{"compound": "RhZn2Ga", "space_group": "P6_3/mmc", "method": "r2SCAN+SOC", "enthalpy of formation [eV/atom]": -0.37}
{"compound": "ScAl2B6", "space_group": "P6/mmm", "method": "HSE06 hybrid DFT", "enthalpy of formation [eV/atom]": -0.35}
{"compound": "ZrAuAl", "space_group": "P-6m2", "method": "r2SCAN+SOC", "enthalpy of formation [eV/atom]": -0.73}
{"compound": "Ti4WC4", "space_group": "I4/m", "method": "optB88-vdW", "remark": "doubtful: it includes the strain energy of another functional's geometry", "enthalpy of formation [eV/atom]": -0.80}
{"compound": "BeSiP2", "space_group": "Pna2_1", "method": "HSE06 hybrid DFT", "enthalpy of formation [eV/atom]": -0.44}
{"compound": "SnB2O3H2", "space_group": "P31m", "method": "r2SCAN+rVV10", "enthalpy of formation [eV/atom]": -1.51}
{"compound": "Cd6S3Se2Te", "space_group": "C2/m", "method": "PET-MAD-S 1.6 (machine-learned potential)", "enthalpy of formation [eV/atom]": -0.64}
{"compound": "ordered Mg0.75Hg0.25O", "space_group": "P-6m2", "method": "r2SCAN meta-GGA", "enthalpy of formation [eV/atom]": -2.14}
{"compound": "ZnScZr2", "space_group": "P4mm", "method": "AM05", "enthalpy of formation [eV/atom]": -0.16}
{"compound": "VCo3Al2", "space_group": "P4/mmm", "method": "r2SCAN meta-GGA", "enthalpy of formation [eV/atom]": -0.42}
{"compound": "K2NiF2Br2", "space_group": "C2/m", "method": "DFT (PBEsol)", "enthalpy of formation [eV/atom]": -1.79}
{"compound": "Fe3PdB2", "space_group": "Fmm2", "method": "optB86b-vdW", "remark": "doubtful: it includes the strain energy of another functional's geometry", "enthalpy of formation [eV/atom]": -0.15}
{"compound": "VPd2Zn", "space_group": "Fmmm", "method": "DFT (PBEsol)", "enthalpy of formation [eV/atom]": -0.32}
{"compound": "SrMgAu2Al2", "space_group": "P-3m1", "method": "SevenNet-0 (machine-learned potential)", "enthalpy of formation [eV/atom]": -0.59}
{"compound": "Pd7Zn", "space_group": "Fm-3m", "method": "MS0", "enthalpy of formation [eV/atom]": -0.17}
{"compound": "La5C", "space_group": "R-3m", "method": "SG4", "enthalpy of formation [eV/atom]": -0.04}
{"compound": "Rb2Li2PtO4", "space_group": "C2/m", "method": "r2SCAN meta-GGA", "enthalpy of formation [eV/atom]": -1.45}
{"compound": "Mo4Al3Pt", "space_group": "Fmm2", "method": "rev-vdW-DF2", "remark": "doubtful: it includes the strain energy of another functional's geometry", "enthalpy of formation [eV/atom]": -0.21}
{"compound": "pyrargyrite (Ag3SbS3)", "space_group": "R3c", "method": "LAK", "remark": "doubtful: it includes the strain energy of another functional's geometry", "enthalpy of formation [eV/atom]": -0.31, "lab value": "formation enthalpy = -141 kJ/mol (at 298 K, by electromotive force measurements)"}
{"compound": "Ti3TaO", "space_group": "Pm-3m", "method": "HSE06 hybrid DFT", "enthalpy of formation [eV/atom]": -1.13}
{"compound": "HfZr4Cu", "space_group": "P4/mmm", "method": "HSE06 hybrid DFT", "remark": "doubtful: it includes the strain energy of another functional's geometry", "enthalpy of formation [eV/atom]": 0.00}
{"compound": "HfPdGe", "space_group": "F-43m", "method": "AM05", "enthalpy of formation [eV/atom]": -0.75}
{"compound": "Zr2SnS6", "space_group": "C2/m", "method": "SevenNet-l3i5+D3(BJ) (machine-learned potential)", "enthalpy of formation [eV/atom]": -1.25}
{"compound": "Sb2Ga2S5Se", "space_group": "C2", "method": "rev-vdW-DF2", "remark": "doubtful: it includes the strain energy of another functional's geometry", "enthalpy of formation [eV/atom]": -0.42}